DFT results

MgZnO2 (magnesium zinc oxide) in P3m1, 33% unlike-species pairs, P3m1 ordering
functional: r2SCAN
calculated bandgap: 2.10 eV
observed: Mg0.5Zn0.5O (alloy): band gap = 4.5 eV (film)

CoRu2Ni in P3m1
functional: PET-OMat-S (machine-learned potential)
lowest zone-center optical phonon frequency (negative if imaginary): 121.9 cm^-1

In2 S1 Se1 in P-6m2
functional: PBE+D3(BJ)
a-axis length: 3.946 Å
unit-cell parameter c: 16.28 Å
mass density: 5.154 g/cc
average distance from each atom to its closest neighbor: 2.592 Å

zinc-blende BP in F-43m, -3% uniaxial strain along [111]
functional: PBEsol
lowest zone-center optical phonon frequency (negative if imaginary): 817.9 cm^-1
orientationally averaged electronic relative permittivity ε_r,∞: 9.365
observed: unstrained BP (zinc-blende, F-43m): electronic permittivity = 8.2

Ti3ZrSi4 (titanium zirconium silicide) in Pmmm, +1.6% (010) biaxial strain
functional: PBEsol
longest Si–X distance (X = first-shell neighbor): 2.896 Å
relative change in the (010) interplanar spacing: -2.156 %

KCoO2 (potassium cobalt oxide) in Cmme, -1% (110) biaxial strain
functional: PBEsol
max. atomic spin moment m_s: 2.517 μB
energy difference ΔE with respect to the unstrained lattice: 1.579 meV atom⁻¹
avg. in-plane stress (+ = tension): -1.621 GPa

Cd3ZnS4 (cadmium zinc sulfide) in Cm
functional: HSE06@PBE
calculated bandgap: 2.14 eV

CuAu-ordered InGaSb2
functional: LDA
volume per atom: 30.3 A^3/atom

TaRu intermetallic in P4/mmm
functional: PBE
volume per atom: 15.9 A^3/atom
observed: volume = 15.96 Å³/atom (diffraction)

RbK2Co2O4 (rubidium potassium cobalt oxide) in F222
functional: PBE+U
E_form: -1.45 eV atom⁻¹

NaBiTe2 (sodium bismuth telluride) in I41/amd, strained +6.75% in shear between [110] and [001]
functional: LDA
remark: doubtful: the cells may differ in a second way, such as a distortion that only some of them made, so their differences needn't come from the stated change
calculated bandgap: 0.34 eV

SrSi2 (strontium silicide) in P6/mmm
functional: PBEsol
lowest zone-center optical phonon frequency (negative if imaginary): -37.48 cm^-1

NaAgCl2 (sodium silver chloride) in R-3m
functional: PBE
volume per atom: 22.6 A^3/atom

S3 Se1 W2 in P3m1, +3% strain applied along the [11-20] axis
functional: PET-OMAD-S+D3(BJ) (machine-learned potential)
energy difference ΔE with respect to the unstrained lattice: 10.36 meV atom⁻¹
tension-positive uniaxial stress: 6.479 GPa

C2 Nb2 S1 Ta2 Te1 in Pmm2, +2% strain applied along the [010] axis
functional: PBE
a-axis length: 3.101 Å
lattice parameter b: 3.300 Å
unit-cell parameter c: 11.76 Å
mass density: 10.09 g/cc
average distance from each atom to its closest neighbor: 2.394 Å
shortest C–X distance (X in the first shell): 2.245 Å

Co5 Ge2 Si3 in P4/mmm, +1.5% (001) biaxial strain
functional: SevenNet-0 (machine-learned potential)
energy difference ΔE with respect to the unstrained lattice: 3.484 meV atom⁻¹
avg. in-plane stress (+ = tension): 3.324 GPa

CdBeSSe in P3m1
functional: PBE
lowest zone-center optical phonon frequency (negative if imaginary): 76.23 cm^-1

Co2RhNiP2 (cobalt rhodium nickel phosphide) in P-62m, under 5 GPa
functional: vdW-DF-cx
calculated bandgap: 0.00 eV

HfZrNbSe6 (hafnium zirconium niobium selenide), two-dimensional (2D) nanosheet
functional: LDA
average DOS within approximately ±0.2 eV of the Fermi level: 0.506 states/eV per atom

Ba2 O6 Sb1 V1 in I4/mmm
functional: PBE+U
max. atomic spin moment m_s: 1.880 μB

Cd1 S1 Se1 Sn1 in Pmm2
functional: PBE
calculated bandgap: 0.00 eV

GaAlSb2 in Cm, +2.25% shear strain between [100] and [010]
functional: r2SCAN
average distance from each atom to its closest neighbor: 2.801 Å
shortest Sb–X distance (X in the first shell): 2.785 Å
longest Sb–X distance (X = first-shell neighbor): 3.489 Å

selenospinel CuRh2Se4, +0.5% (110) biaxial strain
functional: PBEsol
mass density: 7.246 g/cc
average distance from each atom to its closest neighbor: 2.406 Å
shortest Rh–X distance (X in the first shell): 2.467 Å
longest Rh–X distance (X = first-shell neighbor): 2.470 Å
relative change in the (110) interplanar spacing: -0.679 %

CsCl-type LiAg in Pm-3m
functional: vdW-DF-C09
average DOS within approximately ±0.2 eV of the Fermi level: 0.287 states/eV per atom

L12 MnPt3
functional: LDA (VWN)
total magnetic moment per atom: 1.04 Bohr magnetons per atom
observed: saturation moment per atom = 1.03 μB (Cu3Au type, 77 K)

fluorite-type AuAl2
functional: r2SCAN
E_form: -0.49 eV atom⁻¹
observed: formation enthalpy = -30.2 kcal/mol, or -0.437 eV/atom (298 K)

ScRu intermetallic in Pm-3m, same cell size and shape as ScPt
functional: CHGNet 0.3.0 (machine-learned potential)
G_Hill: 15.73 GPa
Hill-averaged Young's modulus: 44.89 GPa
second-order elastic constant C11: 129.4 GPa
second-order elastic constant C12: 89.02 GPa
second-order elastic constant C44: 13.30 GPa
VRH Poisson's ratio: 0.427
observed: unstrained ScRu (B2, Pm-3m): Young's modulus = 155 GPa

EuPd2Ge2 (europium palladium germanide) in P4/nmm, +1.5% (110) biaxial strain
functional: PET-OMat-S (machine-learned potential)
energy difference ΔE with respect to the unstrained lattice: 2.648 meV atom⁻¹
avg. in-plane stress (+ = tension): 1.454 GPa

Ge1 Si1 Sn1 in P3m1, -2.4% strain applied along the [0001] axis
functional: r2SCAN
average DOS within approximately ±0.2 eV of the Fermi level: 0.030 states/eV per atom
energy difference ΔE with respect to the unstrained lattice: 6.297 meV atom⁻¹
tension-positive uniaxial stress: -3.172 GPa

Sr2AlTaO6 (strontium aluminum tantalum oxide) in P4/mmm, under biaxial strain of +1.5% in the (110) plane, other dimensions fixed
functional: PBEsol
remark: doubtful
conduction-band effective mass: 0.41 m_e

BaB6 (barium boride) in Pm-3m
functional: r2SCAN
calculated bandgap: 0.00 eV

TaCoNiAl in P4mm
functional: PET-OMat-S (machine-learned potential)
lowest zone-center optical phonon frequency (negative if imaginary): 134.4 cm^-1